orthorhombic Y₂ScPd₃ (Cmcm) by r²SCAN → ΔE_f -0.90 eV atom⁻¹
tetragonal Cd₂OSe (1 0 1) (I4̄2d) by r²SCAN → γ_surf 0.58 J m⁻²
rhombohedral Ba₅Ru₂O₉I₂ (R3̄m) by r2SCAN+rVV10 → magnetic moment 0.00 μB per atom
GdFeO3-type barium zirconium sulfide by HSE → calculated electronic band gap 1.57 eV; vs measured: band gap = 1.92 eV (single crystal, 295 K, band-to-band photoluminescence)
rhombohedral Sr₃Ag₅ (R3̄m) by a learned potential, on slabs that it relaxed and DFT didn't → average surface energy of the equilibrium crystal shape from slabs relaxed with a machine-learned potential rather than DFT 0.54 J m⁻², relative area of the predominant {hkl} family on the equilibrium crystal shape (ECS), from MLIP-optimized slabs without DFT reoptimization 50 %, equilibrium crystal shape (ECS) flatness (slabs relaxed by ML potential, not DFT) 2.28, Wulff shape elongation (MLIP-relaxed slabs, no DFT relaxation) 1, Wulff particle sphericity Ψ (surface slabs relaxed by a machine-learning force field, not DFT) 0.83
tetragonal ThSiC₂ (2 1 1) (I4̄2d) by r²SCAN (remark: may be polar) → γ_surf 1.49 J m⁻²
tetragonal Sc₂Ti₃Si₄ (P4₁2₁2) by r²SCAN (remark: the magnetic order is undecided) → maximum local moment m_max 0.16 μB, magnetic polarization J 0.03 T, magnitude of the spin polarisation of the Fermi-level density of states 10 %, E(lowest non-FM order) − E(FM) 1 meV per magnetic atom
hexagonal KTi₂O₂N (0001) (P6₃/mmc), slab: large by RPBE → adsorption energy of atomic hydrogen at the GGA-RPBE level 0.09 eV
SrPtSb-type BaPtAs, neutral barium vacancy, Ba-rich by r²SCAN → E_form 4.40 eV
cubic VFeBi (F4̄3m) by HSE → calculated electronic band gap 0.00 eV
Bi2Ti2O7 (P41212) by r²SCAN → magnetic moment 0.00 μB per atom
Nb6Pd16Al7 (Fm-3m) by LDA → bulk modulus K 201 GPa